First-principles data

Formula  Symmetry  System  Method  Result  observed
ZnPtO3  Cmcm  at 2 GPa  r2SCAN  lattice constant a 3.043 Å; lattice constant b 9.499 Å; lattice constant c 7.060 Å; density 10.04 g/cm³; mean distance to the nearest neighbour 2.019 Å; shortest distance from Zn to its first shell of neighbours 2.031 Å  -
Ge3 Pb1 Si2  Cm  +0.75% (100) biaxial strain  PBEsol  lattice constant a 17.85 Å; lattice constant b 4.084 Å; lattice constant c 8.287 Å; density 5.448 g/cm³; mean distance to the nearest neighbour 2.450 Å; shortest distance from Pb to its first shell of neighbours 2.636 Å  -
cubic LaTiO3  Pm-3m  -  PBE  lattice constant a 3.955 Å; density 6.301 g/cm³; mean distance to the nearest neighbour 2.141 Å  a = 3.92 Å (diffraction)
HfSn3Se8  P-3m1  -1.2% biaxial strain in the (0001) plane  PBE+D3(BJ)  lattice constant a 7.545 Å; lattice constant c 6.104 Å; density 6.435 g/cm³; mean distance to the nearest neighbour 2.690 Å; shortest distance from Sn to its first shell of neighbours 2.701 Å; longest distance from Sn to its first shell of neighbours 2.732 Å  -
Fe7 La4 Si6  Im-3m  -  PBE  lattice constant a 8.400 Å  -
F4 Mn1 O1 Rb2  Cmcm  -  PBE+U  lattice constant a 6.144 Å; lattice constant b 14.65 Å; lattice constant c 6.690 Å  -
In3ScN4  P3m1  -  r2SCAN  lattice constant a 3.544 Å; lattice constant c 11.23 Å; density 6.055 g/cm³; mean distance to the nearest neighbour 2.137 Å  -
Hf2 S5 Se1 Zr1  -  2D sheet  PBE  lattice constant a 3.679 Å; lattice constant b 19.09 Å; mean distance to the nearest neighbour 2.564 Å; height between the outermost atoms 3.099 Å  -
Bi1 In3 O6  R3  -1% (0001) biaxial strain  PBEsol  lattice constant a 5.587 Å; lattice constant c 14.89 Å; density 8.040 g/cm³; mean distance to the nearest neighbour 2.148 Å; shortest distance from In to its first shell of neighbours 2.113 Å; longest distance from In to its first shell of neighbours 2.250 Å  -
As1 Br1 Cu1 Ga1  I2_12_12_1  [100] axis strained uniaxially by -0.75%  PBE  lattice constant a 5.803 Å; lattice constant b 5.988 Å; lattice constant c 11.44 Å; density 4.812 g/cm³; mean distance to the nearest neighbour 2.445 Å; shortest distance from Cu to its first shell of neighbours 2.352 Å  -
NiGaAlO4  Imma  -  PBE+U  lattice constant a 5.802 Å; lattice constant b 6.026 Å; lattice constant c 8.197 Å  -
Mo3 S4 Se4 Ta1  P3m1  +1% (0001) biaxial strain  rev-vdW-DF2  lattice constant a 3.303 Å; lattice constant c 25.16 Å; density 6.378 g/cm³; mean distance to the nearest neighbour 2.500 Å; shortest distance from Ta to its first shell of neighbours 2.576 Å; longest distance from Ta to its first shell of neighbours 2.578 Å  -
B2 C1 S1  R3m  -  PBEsol  lattice constant a 2.891 Å; lattice constant c 14.80 Å; density 3.054 g/cm³; mean distance to the nearest neighbour 1.685 Å; shortest distance from C to its first shell of neighbours 1.574 Å; longest distance from C to its first shell of neighbours 1.698 Å  -
Hf1 O3 Pb1  I4/m  +2% (001) biaxial strain  PBEsol  lattice constant a 13.24 Å; lattice constant c 3.909 Å; density 8.402 g/cm³; mean distance to the nearest neighbour 2.015 Å; shortest distance from O to its first shell of neighbours 1.921 Å; longest distance from O to its first shell of neighbours 2.046 Å  -
ordered In0.25Al0.75As  R3m  +1.6% (0001) biaxial strain  PBE  lattice constant a 4.197 Å; lattice constant c 40.22 Å; density 4.023 g/cm³; mean distance to the nearest neighbour 2.506 Å; shortest distance from In to its first shell of neighbours 2.619 Å; longest distance from In to its first shell of neighbours 2.674 Å  -
Fe1 Ni1 P1  Pm  -1% (010) biaxial strain  PBE  lattice constant a 5.742 Å; lattice constant b 3.427 Å; lattice constant c 5.773 Å; density 7.351 g/cm³; mean distance to the nearest neighbour 2.216 Å; shortest distance from Fe to its first shell of neighbours 2.141 Å  -
Gd2Co7-type La2Ni7  -  -2% (0001) biaxial strain  PBEsol  lattice constant a 4.852 Å; lattice constant c 36.99 Å; density 9.098 g/cm³; mean distance to the nearest neighbour 2.519 Å; shortest distance from Ni to its first shell of neighbours 2.422 Å; longest distance from Ni to its first shell of neighbours 2.801 Å  unstrained La2Ni7 (Ce2Ni7 type, P63/mmc): density = 8.36 g/cm³ (X-ray density, X-ray powder diffraction)
I4 Pb1 Sn1  P2/m  -  rev-vdW-DF2  lattice constant a 7.039 Å; lattice constant b 4.539 Å; lattice constant c 7.863 Å; density 5.509 g/cm³; mean distance to the nearest neighbour 3.216 Å; β of the conventional cell 90.01 °  -
zinc-blende GaBi  -  at p = 1 GPa  PBE  lattice constant a 6.396 Å; density 7.075 g/cm³; mean distance to the nearest neighbour 2.770 Å; shortest distance from Bi to its first shell of neighbours 2.770 Å; longest distance from Bi to its first shell of neighbours 2.770 Å; change in volume -2.590 %  -
Hg3Cd3STe5  Pmmm  at 1.5 GPa  r2SCAN  lattice constant a 4.152 Å; lattice constant b 6.019 Å; lattice constant c 12.61 Å; density 8.475 g/cm³; mean distance to the nearest neighbour 2.903 Å; shortest distance from Cd to its first shell of neighbours 2.744 Å  -
ordered Sn0.25Si0.25Ge0.5  R3m  -1% (0001) biaxial strain  PBEsol  lattice constant a 4.076 Å; lattice constant c 40.67 Å; density 4.972 g/cm³; mean distance to the nearest neighbour 2.468 Å; shortest distance from Si to its first shell of neighbours 2.386 Å; longest distance from Si to its first shell of neighbours 2.466 Å  -
Pb1 Se2 Sn1  P4/nmm  -  PBEsol  lattice constant a 4.252 Å; lattice constant c 12.08 Å; density 7.360 g/cm³; mean distance to the nearest neighbour 2.977 Å  -
Ga8P3NAs4  R3m  +0.75% biaxial strain in the (0001) plane  PBEsol  lattice constant a 7.739 Å; lattice constant c 18.81 Å; density 4.925 g/cm³; mean distance to the nearest neighbour 2.269 Å; shortest distance from As to its first shell of neighbours 2.387 Å; longest distance from As to its first shell of neighbours 2.475 Å  -
O2 Ti1  Pnma  -  PBEsol  lattice constant a 5.909 Å; lattice constant b 3.718 Å; lattice constant c 9.033 Å; density 2.673 g/cm³; mean distance to the nearest neighbour 1.825 Å; shortest distance from Ti to another atom 1.770 Å  O2 Ti1 (tetragonal): density = 4.26 g/cm³ (colourless tetragonal form)
ordered Hf0.25Zr0.75O2  Pm  -  PBEsol  lattice constant a 5.378 Å; lattice constant b 3.411 Å; lattice constant c 7.635 Å; density 6.878 g/cm³; mean distance to the nearest neighbour 2.083 Å; β of the conventional cell 90.21 °  -
Co1 Pd1 Pt1 Zn1  Pmm2  -1% (100) biaxial strain  PBE  lattice constant a 2.809 Å; lattice constant b 3.582 Å; lattice constant c 5.517 Å; density 12.74 g/cm³; mean distance to the nearest neighbour 2.636 Å; shortest distance from Pd to its first shell of neighbours 2.655 Å  -
Ag3 P1 S3  R3c  -  r2SCAN  lattice constant a 10.44 Å; lattice constant c 9.403 Å; density 5.058 g/cm³; mean distance to the nearest neighbour 2.267 Å  -
ordered CdSnS0.5Se1.5  R3m  -  LDA  lattice constant a 4.057 Å; lattice constant c 38.93 Å; density 6.565 g/cm³; mean distance to the nearest neighbour 2.806 Å; shortest distance from Cd to its first shell of neighbours 2.727 Å; longest distance from Cd to its first shell of neighbours 2.814 Å  -
ordered Ge0.25Si0.75  P3m1  -  PBE  lattice constant a 3.903 Å; lattice constant c 6.446 Å; density 3.063 g/cm³; mean distance to the nearest neighbour 2.389 Å; shortest distance from Si to its first shell of neighbours 2.382 Å; longest distance from Si to its first shell of neighbours 2.442 Å  -
MnFe2Co2Ni7  Pmmm  -3% biaxial strain in the (001) plane  PBE  lattice constant a 3.425 Å; lattice constant b 3.483 Å; lattice constant c 10.95 Å; density 8.836 g/cm³; mean distance to the nearest neighbour 2.443 Å; shortest distance from Fe to its first shell of neighbours 2.443 Å  -
MoAl5  P6322  -2% uniaxial strain along [0001]  r2SCAN  lattice constant a 4.889 Å; lattice constant c 8.649 Å; density 4.282 g/cm³; mean distance to the nearest neighbour 2.705 Å; shortest distance from Mo to its first shell of neighbours 2.702 Å; longest distance from Mo to its first shell of neighbours 2.823 Å  unstrained MoAl5 (P6322): a = 4.912, c = 8.86 Å (diffraction); unstrained MoAl5 (phase not stated): density = 3.981 g/cm³ (X-ray)
In3GaTe2Se2  Cm  -  PBE+D3(BJ)  lattice constant a 17.26 Å; lattice constant b 4.099 Å; lattice constant c 7.113 Å; density 5.533 g/cm³; mean distance to the nearest neighbour 2.652 Å; β of the conventional cell 99.36 °  -